rock-salt ScS (Fm-3m): theory against experiment

Superconducting temperature: calculated: r²SCAN, by McMillan's formula 8.8 K; isotropic Eliashberg theory in r²SCAN 8.5 K; r²SCAN, by Allen and Dynes formula 9.2 K; anisotropic Eliashberg theory in PBEsol 6.2 K; r²SCAN 8.5 K; isotropic Eliashberg theory in PBEsol 5.7 K; anisotropic Eliashberg theory in r²SCAN 9.2 K | expt.: 4.8 K (by specific heat, on a polycrystal)
Electron-phonon coupling: calculated: r²SCAN 0.913; linear response in r²SCAN 0.89; linear response in PBEsol 0.72 | expt.: 0.61 (rocksalt, ceramic, by McMillan's formula, specific heat with McMillan formula)
Volume: calculated: SOGGA 16.91 Å³/atom; HSE06 17.42 Å³/atom; PW91 17.81 Å³/atom; vdW-DF-C09 17.2 Å³/atom; PBE 17.75 Å³/atom; LDA 16.55 Å³/atom; r²SCAN 17.67 Å³/atom; M06-SX 17.59 Å³/atom; PBE+SOC 17.81 Å³/atom; PBEsol 17.04 Å³/atom; PET-OMAD-S (machine-learned potential) 17.02 Å³/atom; TPSS 17.69 Å³/atom; optB88-vdW 17.72 Å³/atom; SevenNet-l3i5 (machine-learned potential) 17.81 Å³/atom | expt.: 17.23 Å³/atom (diffraction)
Formation energy: calculated: LDA -2.237 eV/atom; BLYP -1.948 eV/atom; optB88-vdW -2.222 eV/atom; PBEsol -2.009 eV/atom; MACE-MPA-0 (machine-learned potential) -1.878 eV/atom; the RPA on formation and cohesion (on r²SCAN's orbitals) -2.05 eV/atom; SCAN -2.156 eV/atom; SevenNet-0 (machine-learned potential) -1.887 eV/atom; r²SCAN -2.108 eV/atom; PW91 -2.033 eV/atom; PBE -1.889 eV/atom; PET-OMat-S (machine-learned potential) -1.874 eV/atom; PET-MAD-S 1.6 (machine-learned potential) -2.147 eV/atom; r²SCAN+rVV10 -2.15 eV/atom | expt.: -413 kJ/mol, or -2.14 eV/atom (formation enthalpy, NaCl type, 298 K)
Density: calculated: LDA 3.86 g/cm³; PBEsol 3.751 g/cm³; r²SCAN+D4 3.66 g/cm³; PBE 3.594 g/cm³; r²SCAN 3.62 g/cm³; r²SCAN+rVV10 3.65 g/cm³ | expt.: 3.66 g/cm³ (x-ray); 3.59 g/cm³ (pycnometry)